Calculated properties

- orthorhombic NbMo3 (Immm): r2SCAN meta-GGA elastic Debye temperature θ_D 439.3 K
- CuGe2P3 (Imm2): DFT (PBEsol) elastic Debye temperature θ_D 425.3 K; vs expt.: CuGe2P3 (alloy, F-43m): Debye temperature 429 K (from elastic constants, quoted from the elastic-constant study of Tu Hailing et al.)
- orthorhombic Nb2WTiO8 (Cmmm): DFT (PBEsol) elastic Debye temperature θ_D 571.6 K
- W3MoC4 (Imm2): DFT (PBEsol) elastic Debye temperature θ_D 684.1 K